Calculations on orthorhombic BaEr2NiO5 [Immm] with rigid-ion Morse (force field) yield an average volume per atom of 13.7 A^3/atom. In the lab, it shows a volume of 13.45 Å³/atom (diffraction). Calculations on LaPt4Ga6 [P-6m2] with SevenNet-0 (machine-learned potential) yield an average volume per atom of 17.8 A^3/atom. With HSE12, we obtain for V8MoW3Ni4 [I4/mmm] (remark: doubtful: the cells may be in different spin or electronic states, so their differences needn't come from the stated change) an average volume per atom of 13.1 A^3/atom. Calculations on rhombohedral perovskite BiAlO3 with r2SCAN meta-GGA yield an average volume per atom of 11.1 A^3/atom. With r2SCAN+D3(BJ), we obtain for monoclinic ordered MoSSe0.5Te0.5 [Pm] an average volume per atom of 20.5 A^3/atom. With MACE-MPA-0 (machine-learned potential), we obtain for monoclinic ordered AgGaSe0.5Te1.5 [C2] an average volume per atom of 30.2 A^3/atom. With PET-OMat-S (machine-learned potential), we obtain for monoclinic CoAu5In4 [Cm] an average volume per atom of 20.8 A^3/atom. With DFT (PBEsol), we obtain for CsAgF3 [I4/mcm] an average volume per atom of 17.1 A^3/atom. In experiments on it, the volume is 17.94 Å³/atom (diffraction). Calculations on orthorhombic KIO2F2 [Pca2_1] with SevenNet-l3i5 (machine-learned potential) yield an average volume per atom of 18.5 A^3/atom. Experimentally, it has a volume of 17.53 Å³/atom (diffraction). With DFT (PBEsol), we obtain for monoclinic Cu3AgIn4Te8 [Cm] an average volume per atom of 30.5 A^3/atom. Calculations on cubic Ba2P [Fd-3m] with PET-OMAD-S (machine-learned potential) yield an average volume per atom of 46.8 A^3/atom. Calculations on triclinic ordered BaAg2SnSe0.5S2.5Te [P1] with DFT (PBEsol) yield an average volume per atom of 26.8 A^3/atom. With r2SCAN+D3(BJ), we obtain for monoclinic Bi2Se3 [Cm] an average volume per atom of 29.3 A^3/atom. In the lab, Bi2Se3 (R-3m) shows a volume of 28.38 Å³/atom (diffraction). Calculations on monoclinic ordered Cs1.5K0.5ScInO4 [C2/m] with SevenNet-l3i5 (machine-learned potential) yield an average volume per atom of 16.5 A^3/atom. With r2SCAN meta-GGA, we obtain for tetragonal ZrIn2Ga [I4/mmm] an average volume per atom of 20.6 A^3/atom. With DFT (PBEsol), we obtain for monoclinic Mn2Fe2Ni [Cm] an average volume per atom of 10.2 A^3/atom.